Crystal, Symmetry, Functional, Bulk modulus B_0 [GPa], experiment
LiZn2ScS4, Pmn21, r2SCAN+rVV10, 58, -
Mn4Al3Si5, P4mm, r²SCAN, 113, -
K2PtCl6-type K2SiH6, -, r²SCAN, 21, -
MoZn3, Pm-3m, r²SCAN, 154, -
Zr5CSb3, P63/mcm, r²SCAN, 123, -
ScMn4Si2, P42/mnm, r²SCAN, 67, -
SrCu2O2, I41/amd, r2SCAN+rVV10, 87, -
VO(AsO4), Cc, r²SCAN, 26, -
Gd4NiCr2TiO12, P-1, GGA-PBEsol, 195, -
Mg2In3CrS8, R-3m, r²SCAN, 75, -
InSbTe, R-3m, r2SCAN+rVV10, 23, -
MoN, P63/mmc, r²SCAN, 372, "MoN (P63mc): bulk modulus 345 GPa (powder, synchrotron X-ray diffraction in a diamond anvil cell)"